Calculated properties

When Ta₂LiNaO₆ in #65 is calculated with GGA-PBEsol, the lowest zone-center optical phonon frequency (negative if imaginary) is -196.2 1/cm. When γ-titanium aluminide in #123 (at 6 GPa) is calculated with PET-OMAD-S (machine-learned potential), the lowest zone-center optical phonon frequency (negative if imaginary) is 287.5 1/cm. When B₂NP in #187 is calculated with DFT-LDA, the lowest zone-center optical phonon frequency (negative if imaginary) is -210.7 1/cm. We ran PBE+D3(BJ) on NaSbTe2 in R-3m (+3.6% uniaxial strain along [0001]) (remark: doubtful) and found that its lowest zone-center optical phonon frequency (negative if imaginary) is 87.31 1/cm. We ran GGA-PBE on indium monotelluride in #225 (-0.5% biaxial strain in the (001) plane) and found that its lowest zone-center optical phonon frequency (negative if imaginary) is 70.73 1/cm. When TlGaAlP3 in Imm2 is calculated with PET-MAD-S 1.6 (machine-learned potential), the lowest zone-center optical phonon frequency (negative if imaginary) is 58.09 1/cm. We ran r²SCAN on ordered AlP₀.₅As₀.₅ in #160 and found that its lowest zone-center optical phonon frequency (negative if imaginary) is 96.33 1/cm. We ran GGA-PBEsol on an ultrathin sheet of WSeTe (+3% biaxial strain in its plane) and found that its lowest zone-center optical phonon frequency (negative if imaginary) is 138.2 1/cm. We ran MACE-MPA-0 (machine-learned potential) on ordered In₀.₅Ga₀.₅N in #156 (-1.5% uniaxial strain along [1-100]) and found that its lowest zone-center optical phonon frequency (negative if imaginary) is 99.79 1/cm. When ZnMnOS in #156 (-1.5% uniaxial strain along [0001]) is calculated with GGA-PBE, the lowest zone-center optical phonon frequency (negative if imaginary) is 75.37 1/cm. When Zn₃O₄ in #227 is calculated with PET-OMat-S (machine-learned potential), the lowest zone-center optical phonon frequency (negative if imaginary) is 114.4 1/cm. When L12 Ni₃Pt in #221 (at 8 GPa) is calculated with PET-OMat-S (machine-learned potential), the lowest zone-center optical phonon frequency (negative if imaginary) is 162.2 1/cm. When KI in P63/mmc is calculated with GGA-PBE, the lowest zone-center optical phonon frequency (negative if imaginary) is 44.39 1/cm and the mean clamped-ion dielectric constant is 2.797. Experimentally, KI (rock-salt, Fm-3m) has an electronic permittivity of 2.69 (square of optical refractive index). We ran GGA-PBEsol on GaCr₃O in #221 (at 5 GPa) and found that its lowest zone-center optical phonon frequency (negative if imaginary) is 58.78 1/cm. When FeRuTe₄ in #10 is calculated with MACE-MPA-0 (machine-learned potential), the lowest zone-center optical phonon frequency (negative if imaginary) is 91.60 1/cm. When orthorhombic tridymite (SiO2) in C2221 (+1.6% uniaxial strain along [100], other dimensions held) is calculated with GGA-PBE, the lowest zone-center optical phonon frequency (negative if imaginary) is 28.88 1/cm. When InSc₂N₃ in #164 (+3% biaxial strain in the (0001) plane, other dimensions held) is calculated with r2SCAN+D3(BJ), the lowest zone-center optical phonon frequency (negative if imaginary) is 110.5 1/cm and the mean clamped-ion dielectric constant is 8.587. When SnZrHfGeO₈ in #82 is calculated with MACE-MPA-0 (machine-learned potential), the lowest zone-center optical phonon frequency (negative if imaginary) is 60.06 1/cm. When Bi₂Hg₂Ca in #164 is calculated with PET-OMAD-S (machine-learned potential), the lowest zone-center optical phonon frequency (negative if imaginary) is 31.48 1/cm. We ran PET-OMAD-S (machine-learned potential) on yttrium disilicide in #191 (+3% biaxial strain in the (0001) plane) and found that its lowest zone-center optical phonon frequency (negative if imaginary) is 164.7 1/cm. We ran MACE-MPA-0 (machine-learned potential) on Zn₂AsBr in #156 and found that its lowest zone-center optical phonon frequency (negative if imaginary) is -35.76 1/cm. When an ultrathin sheet of boron nitride (+1.2% uniaxial strain along a shortest lattice vector) is calculated with non-SCC DFTB+LJ (tight binding), the lowest zone-center optical phonon frequency (negative if imaginary) is 708.8 1/cm. When cristobalite-like boron arsenate is calculated with GGA-PBE, the lowest zone-center optical phonon frequency (negative if imaginary) is 199.9 1/cm. When B2 nickel monoaluminide in #221 (-1.6% biaxial strain in the (111) plane) is calculated with GGA-PBEsol, the lowest zone-center optical phonon frequency (negative if imaginary) is 294.4 1/cm. We ran GGA-PBE on ordered Nb₀.₅Ta₀.₅ in #123 and found that its lowest zone-center optical phonon frequency (negative if imaginary) is 115.5 1/cm. We ran GGA-PBE on Ba3Sn2O7 in I4/mmm and found that its lowest zone-center optical phonon frequency (negative if imaginary) is 68.88 1/cm. We ran GGA-PBEsol on RhMo in #166 (+2% biaxial strain in the (0001) plane) and found that its lowest zone-center optical phonon frequency (negative if imaginary) is 106.3 1/cm. We ran r²SCAN on layered hexagonal scandium nitride and found that its lowest zone-center optical phonon frequency (negative if imaginary) is 261.6 1/cm, its mean clamped-ion dielectric constant is 6.968 and its mean long-wavelength refractive index is 2.640. As measured, ScN (Fm-3m) has an electronic permittivity of 8.3 (film, spectroscopic ellipsometry) and a refractive index of 2.46. We ran MACE-MPA-0 (machine-learned potential) on an ultrathin sheet of molybdenum ditelluride (-1% biaxial strain in its plane) and found that its lowest zone-center optical phonon frequency (negative if imaginary) is 110.3 1/cm. When nickel monosilicide in #59 (at 4 GPa) is calculated with GFN1-xTB (tight binding) (remark: doubtful: it relaxed to a cell whose proportions differ from the given one's by over 8%), the lowest zone-center optical phonon frequency (negative if imaginary) is 42.41 1/cm. When AlGa₂P₂As in #156 (at 6 GPa) is calculated with GGA-PBEsol, the lowest zone-center optical phonon frequency (negative if imaginary) is 58.74 1/cm and the mean clamped-ion dielectric constant is 10.06. We ran DFT-LDA on anatase titanium dioxide (-3% biaxial strain in the (110) plane) and found that its lowest zone-center optical phonon frequency (negative if imaginary) is 129.3 1/cm.